Calculated properties

At the rVV10 level, C23H25NO4 in P-1, #2 (remark: doubtful: the cell isn't fully relaxed) shows an average volume per atom of 9 A^3/atom. Measurements on it find a volume of 9.66 Å³/atom (173 K, diffraction).

At the MACE-MPA-0 (machine-learned potential) level, Zr2CoGe2 in C2/m, #12 (external pressure of 15 GPa) shows an average volume per atom of 16 A^3/atom.

According to PBEsol, ordered Hf0.75Zr0.25O2 in P-4m2, #115 (-3% equibiaxial strain in (110)) has an average volume per atom of 10 A^3/atom.

According to SevenNet-0 (machine-learned potential), CsNa2As in R3m, #160 has an average volume per atom of 38 A^3/atom.

At the r2SCAN level, Nb4Ga2BC in P312 shows an average volume per atom of 15 A^3/atom.

At the PET-OMat-S (machine-learned potential) level, TiAl3-type Pd3In in I4/mmm (+3% uniaxial strain along [100]) shows an average volume per atom of 17 A^3/atom.

At the PBEsol level, Hf5Ni3 in P4/mmm, #123 shows an average volume per atom of 17 A^3/atom.

According to rMS-RPBEl, Ta2Mn3Al in P4/mmm, #123 has an average volume per atom of 14 A^3/atom.

At the MS1 level, RuIrO4 in Pmn2_1, #31 (-1.2% equibiaxial strain in (001)) shows an average volume per atom of 11 A^3/atom.

At the PBEsol level, RbKSrCr2O8 in R3m, #160 (+3% equibiaxial strain in (0001)) shows an average volume per atom of 16 A^3/atom.

At the r2SCAN level, RbKC2O2 in Cmcm shows an average volume per atom of 17 A^3/atom.

According to PBEsol, ordered ZnS0.625Se0.25Te0.125 in P3m1, #156 has an average volume per atom of 21 A^3/atom.

According to mBEEF, TaTiSi in P4/nmm, #129 has an average volume per atom of 16 A^3/atom.

According to PBEsol, NbCo2Cu3Al2 in P3m1 has an average volume per atom of 13 A^3/atom.

According to HSE06, Na2NiCl5 in I4mm, #107 (remark: doubtful: it relaxed to a cell whose proportions differ from the given one's by over 8%) has an average volume per atom of 29 A^3/atom.

According to r2SCAN, CsAgBr2Cl in I4/mmm, #139 has an average volume per atom of 31 A^3/atom.

According to HSE06, MgPbP2 in I-42d, #122 (uniaxial strain ∥ [001]: +1.6%) has an average volume per atom of 26 A^3/atom.

At the r2SCAN level, Na4TeO5 in I4 shows an average volume per atom of 13 A^3/atom. Experiment gives Na4TeO5 (P-1) a volume of 11.88 Å³/atom (diffraction).

At the PBEsol level, TaAu5 in P4/mmm, #123 (uniaxial strain ∥ [100]: -0.75%) shows an average volume per atom of 17 A^3/atom.

At the HSE06 level, Ag3Cd2AsO6 in C2/m, #12 shows an average volume per atom of 14 A^3/atom.

At the LDA level, InAlBSb3 in P1, #1 (Cm atomic arrangement with 71% mixed pairs) shows an average volume per atom of 26 A^3/atom.

At the PBEsol level, ScNb4Fe5 in P4/mmm, #123 shows an average volume per atom of 14 A^3/atom.

At the r2SCAN level, CuInSnO4 in Imma, #74 shows an average volume per atom of 13 A^3/atom.

At the PET-OMat-S (machine-learned potential) level, Er2SbSe in R-3m, #166 shows an average volume per atom of 26 A^3/atom.